crystal & space group & system & functional & remark & mean electron mass [m_e] & lab value \\
\hline
Pb$_6$S$_5$Se & P2/m & - & PBEsol & doubtful & 0.14 & - \\
cadmium telluride (CdTe) & - & - & RPBE+D3 & - & 0.07 & electron mass 0.096 m_e \\
W$_2$Mo$_2$Se$_7$Te & Pm & - & GLLB-SC & doubtful & 0.58 & - \\
SnGeSi$_6$O$_{16}$ & C2/m & - & LDA & - & 0.45 & - \\
SnSSe & P3m1 & isolated sheet, 5 layers & LDA & - & 0.36 & - \\
BaSr$_2$Ti$_3$O$_9$ & P3m1 & - & LDA & - & 0.92 & - \\
PbSn3O4 & Amm2 & sheet, 2 layers & LDA & - & 0.36 & - \\
Ga$_3$AlO$_6$ & Cm & - & PBE & - & 0.28 & - \\